Computed values

Tl2CdSnSe4 [I-42m], start: r²SCAN
functional: GW (G0W0@r2SCAN)
calculated band gap: 1.5 eV
experiment: band gap 1.39 eV (optical)

Cs3CoF6 [Fm-3m]
functional: HSE06
calculated band gap: 5.5 eV